Calculated properties

## beryllium fluoride (BeF2) [I4_132]
DFT-PBE results
theoretical band gap: 7.89 eV

## LiPN2 [I-42d]
HSEsol results
theoretical band gap: 5.02 eV

## Pr10Si6O20(CN2)N4 [P-1]
DFT-HSE06 results
remark: 4f levels left out
theoretical band gap: 4.85 eV

## chalcopyrite ZnSiP2 [I-42d]
an optimally tuned hybrid with spin-orbit coupling results
theoretical band gap: 2.08 eV
experiment: band gap 2.13 eV (77 K, pseudodirect, possibly indirect or defect-related; E perpendicular to c, absorption)

## rocksalt silver fluoride
HSE06 with spin-orbit coupling results
theoretical band gap: 1.31 eV
experiment: band gap 2.8 eV (4.8 K)

## TlInF4 [Pmma]
DFT-HSE06 results
theoretical band gap: 4.50 eV

## RbAuCl2 [I4/mcm], start: r²SCAN
GW (G0W0 from r2SCAN) results
theoretical band gap: 5.08 eV

## P2SeS2 [Cm]
DFT-HSE06 results
theoretical band gap: 2.37 eV

## Pt2Al3 [P6_3/mmc]
DFT-r2SCAN results
theoretical band gap: 0.00 eV

## Zn3As2 [P-4m2], no spin
DFT-HSE06 results
theoretical band gap: 0.00 eV
experiment: Zn3As2 (I41/acd): band gap 1.0 eV

## Rb2RhInH6 [Fm-3m]
r2SCANh results
theoretical band gap: 1.54 eV

## CsRbKTe3 [Amm2]
DFT-HSE06 results
theoretical band gap: 1.18 eV

## Rb2AgRuBr6 [P-3m1]
DFT-r2SCAN results
theoretical band gap: 0.52 eV

## CaFe2O4-type BaDy2O4
DFT-HSE06 results
remark: 4f levels left out
theoretical band gap: 4.75 eV

## NaLuSe2 [R-3m]
DFT-HSE06 results
theoretical band gap: 2.79 eV

## KSrCl3 [Cmcm]
GW (G0W0 from r2SCAN) results
theoretical band gap: 8.51 eV